Calculated properties

We ran PBE on the (100) surface plane of Ga3SbS4 [I4/mmm, tetragonal] (film 8.2 angstroms in thickness) and found that its work function is 4.25 eV.
When Bi7SbTe12 [R3m, rhombohedral] is calculated with PET-OMat-S+D3(BJ) (machine-learned potential), the volume is 33.6 Å³ per atom.
We ran LDA on NaNCO [R3m] and found that its volume is 12.9 Å³ per atom. When it is measured, the volume is 13.93 Å³/atom (diffraction).
We ran PBE on the (11-20) surface plane of CdSnMoO6 [P312, trigonal] (film 5.3 angstroms in thickness) and found that its electron affinity is 5.03 eV.
When a neutral Ga vacancy (4-fold site) in InGaO3 [Cm] (30-atom cell) is calculated with PBEsol, the net spin moment of the cell is 3 μB and the largest spin moment on one atom is 0.564 μB.
When BaSrSnTiO6 [Pmm2, orthorhombic] is calculated with SevenNet-l3i5 (machine-learned potential) (remark: doubtful: the cell and its end members may not have kept one structure), the energy of mixing from Ba2SnTiO6 and Sr2SnTiO6 in the P4mm structure is 2.532 meV/atom.
When the (010) surface plane of SiO2 [Cc, monoclinic] (film 4.4 angstroms in thickness) is calculated with r²SCAN, the electron affinity is 2.37 eV. As measured, SiO2 (amorphous) has an electron affinity of 0.9 eV (298 K).
We ran PET-MAD-S 1.6+D3(BJ) (machine-learned potential) on Na3AsSe4 [P-42_1c, tetragonal] and found that its energy of formation is -0.88 eV per atom.
When a freestanding sheet of W2MoS3Se3 [Cm, monoclinic] (2-layer-thick film) is calculated with PBE+D3(BJ) (remark: doubtful), the electron affinity is 3.61 eV.
When RuAg [R-3m, rhombohedral] is calculated with PBEsol, the volume is 14.8 Å³ per atom.
We ran PW91 on the (010) surface of Ti2CrN3 [Immm] (6.3 Å film) and found that its calculated band gap is 0.00 eV.
We ran PBE on In2GaPAs2 [Imm2, orthorhombic] and found that its mean distance from In to its 4 nearest neighbours is 2.639 Å.